DFT results

MACE-MPA-0 (machine-learned potential) run on Co1 Mn2 O3 (Immm, #71) finished: volume = 11.2 Å³ per atom
PBEsol run on chalcopyrite ZnSnAs2 (I-42d) finished: volume = 25.0 Å³ per atom [measured: volume = 25.04 Å³/atom (diffraction)]
MACE-MPA-0 (machine-learned potential) run on C3 Si2 Sn1 (P3m1, #156) finished: volume = 12.4 Å³ per atom
PET-OMat-S (machine-learned potential) run on Cd1 K1 Sb1 (P4/nmm, #129) finished: volume = 33.3 Å³ per atom
r2SCAN+D3(BJ) run on As1 Ca2 Rb1 Se1 (I-4m2, #119) finished: volume = 40.1 Å³ per atom
MACE-MPA-0 (machine-learned potential) run on Ti3Ta3Al2C4 (P-3m1), -1.2% biaxial strain in the (0001) plane finished: volume = 12.7 Å³ per atom
PBE+D3(BJ) run on TiS2 (titanium(IV) sulfide) (P-3m1, #164) finished: volume = 17.9 Å³ per atom [measured: volume = 19.14 Å³/atom (diffraction)]
SevenNet-l3i5 (machine-learned potential) run on Ir1 Ni1 W2 (Pmmm, #47) (remark: doubtful: it relaxed to a cell whose proportions differ from the given one's by over 8%) finished: volume = 14.5 Å³ per atom